[HSE06@PBE] PbSeSnTe, two-dimensional (2D) nanosheet: theoretical VBM–CBM gap = 0.87 eV
[r2SCAN+rVV10] wurtzite CdTe (P63mc), +3% biaxial strain in the (0001) plane: theoretical VBM–CBM gap = 0.89 eV; vs experimental value: CdTe (P63mc): band gap = 1.47 eV (film, UV-Vis absorption)
[PET-MAD-S 1.6 (machine-learned potential)] F6LaSc (P2/m): minimum optical phonon frequency ω_min at the Γ point (imaginary modes negative) = -185.3 cm⁻¹
[HSE06] O8Si3Ti (Immm): theoretical lowest direct band-gap energy E_dir = 3.618 eV